Simulation summary

With r2SCAN, we obtain for the yttrium copper telluride Y₂Cu₂Te (space group P6̄m2) a volume of 23 Å³/atom.

Calculations on Cd₂Hg₂Te₃S (space group P1) (-3% uniaxial strain along [001], other dimensions held) with HSE03 yield a calculated band gap of 0.6 eV.

Calculations on beta-lithium orthophosphate (-3% uniaxial strain along [100]) with PBEsol yield an energy relative to the unstrained cell of 3.140 meV/atom and a uniaxial stress, positive in tension of -3.221 GPa.

Experimentally, CsI3 (Pnma) has a volume of 47.45 Å³/atom (diffraction). With PET-OMat-S (machine-learned potential), we obtain for caesium triiodide (space group R3̄m) a volume of 77 Å³/atom.

With vdW-DF-cx, we obtain for V₃Al intermetallic (space group Cmcm) (remark: doubtful: it includes the strain energy of another functional's geometry) an energy relative to the P63/mmc structure of -94.19 meV/atom.

Calculations on the lanthanum cobalt oxide La₂CoO₄ (space group Cmce) (no spin) with PBEsol yield a calculated band gap of 0.0 eV.

Experiment gives unstrained LiTaO3 (R3c) a volume of 10.57 Å³/atom (293 K, diffraction). Calculations on ferroelectric lithium metatantalate (space group R3c) (-1% uniaxial strain along [1-100]) with r2SCAN yield a volume of 10 Å³/atom.

Calculations on LaNi4Co (space group Cmmm) with PBEsol yield a density of 8.724 g/cm³, a mean distance to the nearest neighbour of 2.480 Å, a lattice constant a of 4.989 Å, a lattice constant b of 8.422 Å, a lattice constant c of 3.919 Å and a mean distance from the Co site to its 8 nearest neighbours of 2.416 Å.

With TASK, we obtain for BiSF (space group P6₃mc) (on the lattice of BiSeF) a hole mass (harmonic mean over directions) of 0.917 m_e.

Calculations on the francium palladium fluoride Fr₂PdF₅ (space group P4/mmm) (-1% biaxial strain in the (001) plane) with MS-B86bl yield a calculated band gap of 0.0 eV.

Calculations on Ti2MnAu9 (space group P4/mmm) with r2SCAN yield an energy of formation of -0.2 eV/atom.

With Stillinger-Weber (force field), we obtain for HgZn₅S₅Se (space group P3m1) a bulk modulus of 82 GPa.